Simulation summary

crystal  space group  system  method  remark  result  experimental value
SrZnWO5  C2/c  -  HSE06 hybrid DFT  -  volumetric mass density 6.309 g/cm^3; mean distance to the closest neighbouring atom 1.984 angstrom; lattice parameter along the a axis 6.921 angstrom; unit-cell parameter b 9.309 angstrom; unit cell dimension c 7.492 angstrom; angle β between the conventional lattice vectors a and c 114.6 degrees  -
Ga4N3As  #25  -  r2SCAN meta-GGA  -  volumetric mass density 6.015 g/cm^3; mean distance to the closest neighbouring atom 2.026 angstrom; lattice parameter along the a axis 3.371 angstrom; unit-cell parameter b 6.851 angstrom; unit cell dimension c 4.731 angstrom; average first-shell bond length around the Ga site 1.999 angstrom  -
Zn2STe  P3m1  -1.2% biaxial strain in the (11-20) plane  HSE06 hybrid DFT  -  frequency of the lowest Γ-point optical mode (negative values denote imaginary frequencies) 29.56 cm⁻¹  -
Ti4CN2  #139  in the Hf4CN2 lattice  optB86b-vdW  -  DOS near EF (about ±0.2 eV) 0.768 states/eV per atom  -
CaZrTeO6  P312  -  DFT (PBEsol)  -  electron band mass 0.54 m0  -
Ba2SrCaTe4 (barium strontium calcium telluride)  #10  -  HSE06 hybrid DFT  -  theoretical energy band gap 2.27 eV  -
RbK3Na2P2 (rubidium potassium sodium phosphide)  #156  in the RbK3Na2As2 lattice  DFT (PBEsol)  without LO-TO splitting  highest Γ-point phonon frequency 166 cm⁻¹  -
KHfTe2 (potassium hafnium telluride)  #160  -  MACE-MPA-0 (machine-learned potential)  -  cell volume per atom 32.0 A^3/atom  -
Mg3CdSSeTe2  #8  -  r2SCAN meta-GGA  -  minimum distance from Mg to its nearest neighbors 2.480 angstrom; maximum first-shell bond length around magnesium 2.766 angstrom  -
intermetallic RuIrAu2  #119  -  HSE06 hybrid DFT  -  theoretical energy band gap 0.00 eV  -
CdZn3S3Te  #8  under uniaxial strain of +3% in the [100] direction  Stillinger-Weber (force field)  -  energy difference ΔE with respect to the unstrained lattice 6.038 meV per atom; uniaxial stress (+ tensile, − compressive) 2.775 GPa  -
InGa3P2Sb2  #115  -  PET-OMat-S (machine-learned potential)  without LO-TO splitting  highest Γ-point phonon frequency 307 cm⁻¹  -
Au3As  Pm-3m  -  r2SCAN meta-GGA  -  highest zone-center phonon frequency of the computed cell 229.7 cm⁻¹  -
Ga2NP  #160  +1.5% biaxial strain parallel to (0001)  HISS  -  theoretical energy band gap 0.18 eV  -
intermetallic BaSr2CaPd  #123  -  r2SCAN meta-GGA  doubtful  Drude ħω_p (rms average over x, y and z) 2.655 eV; intraband plasma frequency ωp (E ∥ ab) 2.467 eV; c-axis Drude plasma frequency 2.996 eV  -
Ga5N4As  #44  -  HISS  doubtful  theoretical energy band gap 0.39 eV  -
YMnNiGe2  F222  -  PET-OMat-S (machine-learned potential)  -  highest zone-center phonon frequency of the computed cell 275.7 cm⁻¹; ΔE_mix vs. I4/mmm YMn2Ge2 and I4/mmm YNi2Ge2 29.98 meV per atom  -
TiTaC2 (titanium tantalum carbide)  #164  -  DFT (PBEsol)  -  DOS near EF (about ±0.4 eV) 0.267 states/eV per atom  -
RaO  P63/mmc  -  HISS  -  theoretical energy band gap 4.02 eV  -
LaYFe2Ge2Si4  #38  in the LaYRu2Ge2Si4 lattice  DFT (PBEsol)  -  frequency of the lowest Γ-point optical mode (negative values denote imaginary frequencies) 85.26 cm⁻¹  -
RbKPb2S3 (rubidium potassium lead sulfide)  #8  -  HISS  doubtful: the cell and its end members may not have kept one structure  ΔE_mix vs. C2/m K2Pb2S3 and C2/m Rb2Pb2S3 0.252 meV per atom  -
Sc8Zr2ZnIn  I4/mmm  -  r2SCAN+SOC  -  cell volume per atom 23.2 A^3/atom  -
MgZn3S2Te2  #5  -  evGW0@r2SCAN  -  theoretical energy band gap 3.07 eV  -
SrIrGe2 (strontium iridium germanide)  #166  -  DFT-LDA  doubtful: it includes the strain energy of another functional's geometry  heat of formation -0.57 eV per atom  -
SrPb3O4 (strontium lead oxide)  #107  -  r2SCAN+rVV10  -  cell volume per atom 19.2 A^3/atom  -
CaPtGeH  #129  -  MACE-MPA-0 (machine-learned potential)  -  c44 45.03 GPa; Poisson's ratio (Hill) 0.280; speed of sound (longitudinal, polycrystalline) 3.711 km s⁻¹; isotropic aggregate VS 2.051 km s⁻¹; Debye temperature from elastic wave velocities 267.1 K  -
Ba4TeSe3  #166  -  r2SCAN meta-GGA  -  lattice parameter along the a axis 4.769 angstrom; unit cell dimension c 46.83 angstrom; volumetric mass density 4.935 g/cm^3; mean distance to the closest neighbouring atom 3.358 angstrom  -
Ca6ZrS8 (calcium zirconium sulfide)  #225  -  DFT (PBEsol)  -  static relative permittivity 12.8  -
Ba2Ag2AsBi  #187  -  HSE06 hybrid DFT  -  DOS near EF (about ±0.2 eV) 0.009 states/eV per atom; Voigt–Reuss–Hill shear modulus 26.48 GPa; Hill Young's modulus EH 65.42 GPa; c11 95.12 GPa; c12 33.86 GPa; c13 19.65 GPa  -
K2H2S  C2/c  -  HSE06 hybrid DFT  -  volumetric mass density 1.788 g/cm^3; mean distance to the closest neighbouring atom 2.151 angstrom; lattice parameter along the a axis 9.286 angstrom; unit-cell parameter b 5.249 angstrom; unit cell dimension c 9.165 angstrom; angle β between the conventional lattice vectors a and c 111.0 degrees  -
K2HgSnSe4 (potassium mercury tin selenide)  #121  4 GPa  r2SCAN meta-GGA  -  lattice parameter along the a axis 7.732 angstrom; unit cell dimension c 6.842 angstrom; volumetric mass density 5.792 g/cm^3; mean distance to the closest neighbouring atom 2.736 angstrom; minimum distance from Se to its nearest neighbors 2.537 angstrom; maximum first-shell bond length around selenium 2.691 angstrom  K2HgSnSe4 (tetragonal) at ambient pressure: density = 5.237 g/cm³ (calculated from X-ray cell); K2HgSnSe4 (I-42m) at ambient pressure: a = 8.068, c = 6.95 Å (diffraction)
BeZn2S3 (beryllium zinc sulfide)  #160  -  DFT (PBEsol)  -  static relative permittivity 8.5  -